Calculated properties

At the PBE level, Mo3P (I-42m) (-1.5% uniaxial strain along [001]) shows a calculated VBM–CBM gap of 0.00 eV. Experimentally, unstrained Mo3P (I-42m) has a band gap of 0 eV (a metal, no gap).
According to rev-vdW-DF2, Sr2SbNbO6 (Pmm2) has an average volume per atom of 14.4 Å3/atom.
According to EAM (force field), A15 Ta3Au (ε_biax = +3% in the (110) plane) has a strain energy per atom of 21.60 meV atom⁻¹ and an average in-plane stress (tensile positive) of 6.034 GPa.
At the HSE06 level, ZrCl4 (zirconium chloride) (P2/c) (+1.2% shear deformation between [001] and [010]) shows a calculated direct gap Eg,dir of 4.877 eV.
At the HSE06 level, an isolated sheet of CdCl2 (cadmium dichloride) shows an electron affinity χ of 3.59 eV.
At the PBEsol level, Sc2GaN3 (P-3m1) (biaxially strained by +1% in the (0001) plane, cell otherwise fixed) (remark: without LO-TO splitting) shows a top zone-centre optical mode of 633 cm-1.
According to PBEsol, TiMoCo (Ima2) has a density of states N(E) averaged over approximately EF ± 0.2 eV of 1.033 states/eV per atom.
According to PBE, Cu2NI (I-4m2) has a density of states N(E) averaged over approximately EF ± 0.2 eV of 0.648 states/eV per atom and an average band velocity magnitude at EF of 3.435 10⁵ m/s.
According to HSE06@PBE, GeS2O6 (P2_1/c) has a calculated VBM–CBM gap of 4.85 eV.
At the MACE-MPA-0+D3(BJ) (machine-learned potential) level, Hg4ZnTe5 (Imm2) shows an E_form of -0.15 eV per atom.
At the HSE06@PBE level, GaAlO3 (Cm) shows a calculated direct gap Eg,dir of 5.177 eV. Experimentally, GaAlO3 (alloy, R-3c) has a band gap of 6.45 eV (film, XPS energy-loss onset).
According to PBE, NaLiNb2O6 (R3) (ε_biax = +0.8% in the (0001) plane) has a strain energy per atom of 1.178 meV atom⁻¹ and an average in-plane stress (tensile positive) of 2.221 GPa.
At the rSCAN level, rutile-type zirconium(IV) oxide (remark: doubtful: it includes the strain energy of another functional's geometry) shows an E_form of -3.75 eV per atom. When ZrO2 (baddeleyite, P21/c) is measured, the formation enthalpy is -1100.6 kJ/mol, or -3.8022 eV/atom (298 K).
At the MACE-MPA-0 (machine-learned potential) level, Ru3Ni3P4 (Pmm2) (-1.6% uniaxial deformation along [001]) shows an average volume per atom of 12.8 Å3/atom.
According to PBEsol, Na2GaAlO4 (P-3m1) (constrained to the Cu2GaAlO4 lattice) has an average nearest-neighbour interatomic distance of 1.912 Å and an avg. NN distance at the Na site (2 neighbors) of 1.917 Å.
At the PBE level, hexagonal germanium(IV) oxide shows an E_form of -1.50 eV per atom. As measured, it has a formation enthalpy of -132.6 kcal/mol (hexagonal).